Calculated properties

Bi1 Li1 Si2 Sr5 in Imm2 | r²SCAN | formation energy from the elements -0.57 eV/atom
B2 F7 Rb1 in C2 | r2SCAN0 | formation energy from the elements -3.24 eV/atom
Cu2 Ga2 Mn6 Pt9 in P4mm | r²SCAN | cell volume per atom 14.8 Å3/atom
Rb2FeO(PO4) in Cc | r2SCAN+U | formation energy from the elements -2.25 eV/atom
Cr1 K1 Se1 in P4/nmm | r2SCAN+rVV10 | density 3.90 g/cm^3 | formation energy ΔEcp relative to the most competing phases 189 meV per atom | E_coh 3.20 eV/atom | density of states at the Fermi level 0.04 per eV per atom
Cs3SbS2F4 in P1 | r2SCAN+rVV10 | density 4.14 g/cm^3 | formation energy ΔEcp relative to the most competing phases 56 meV per atom
Ge1 Mn1 Ni6 in Fm-3m | r²SCAN | formation energy from the elements -0.20 eV/atom
Ba2 Fe2 O5 in C2/c | r²SCAN | density 5.22 g/cm^3 | formation energy ΔEcp relative to the most competing phases 50 meV per atom | E_coh 5.34 eV/atom
Fe1 In1 O5 Sr2 in Ima2 | r2SCAN+U | largest atomic magnetic moment 3.70 μ_B | Js 0.00 T | E(lowest non-FM order) − E(FM) -115 meV per magnetic atom
Ni2Mn3O8 in P63mc | r2SCAN+U | density 5.18 g/cm^3 | formation energy ΔEcp relative to the most competing phases 54 meV per atom
O5 P2 in Pmn2_1 | r2SCAN+rVV10 | net magnetic moment μ 0.00 Bohr magnetons per atom
Ba1 Co1 O2 in Cmce | r²SCAN | cell volume per atom 15.8 Å3/atom; vs observed: Ba1 Co1 O2 (P3121): volume 16.62 Å³/atom (diffraction)
elpasolite Rb2NaAlF6 in Fm-3m | r²SCAN | modulus of rigidity (G) 30 GPa | Young modulus 75 GPa
Mn1 O4 Rb1 in I4_1/a | HSE | calculated direct band gap 3.24 eV
ordered TlIn0.5Ga0.5Te2 in I-42m | HSE | calculated energy gap 0.93 eV; vs observed: TlIn0.5Ga0.5Te2 (alloy, I4/mcm): band gap 0.85 eV (thermal gap from resistivity and Hall carrier density)
Cu2 Ni1 O3 in Cccm | r²SCAN | calculated direct band gap 0.57 eV
Tl3PO4 in P63 | r²SCAN | density 7.34 g/cm^3 | E_coh 4.31 eV/atom
Eu1 Na1 O6 Ti2 in P1 | r²SCAN | calculated energy gap 0.62 eV
FeBr3 in R-3 | GGA-PBE | calculated direct band gap 0.49 eV
Co2 O10 Sr7 in Imm2 | r2SCAN+U | net magnetic moment μ 0.00 Bohr magnetons per atom
hexagonal CsNiF3 | G₀W₀@HSE06 | minimum spin-conserving direct band gap (HSE06+G0W0) 8.39 eV | exchange splitting of the conduction band minimum from G0W0 on top of HSE06 0.14 eV | G0W0 quasiparticle band gap with an HSE06 starting point 8.25 eV | valence band edge spin splitting (HSE06+G0W0) 0.73 eV
TaOsIrSi in C2/m | r²SCAN | formation energy from the elements -0.57 eV/atom
Be1 Ca2 N5 in R-3m | GGA-PBE | net magnetic moment μ 0.12 Bohr magnetons per atom
Li1 O2 Ru1 in Pnnm, double counting: following, kelvin: 600 | PBEsol+DMFT at 600 K, paramagnetic | DMFT-calculated electronic gap of the paramagnet 0.0 eV | DMFT mass enhancement 1/Z 1.4 | DMFT Sommerfeld coefficient Cel/T per formula unit 8.2 mJ/(mol K²) | largest PM-state long-lived site magnetic moment along one axis calculated with DMFT 0.3 μ_B | largest equal-time local moment ⟨m_z²⟩^(1/2) from dynamical mean-field theory (DMFT) 1.38 μ_B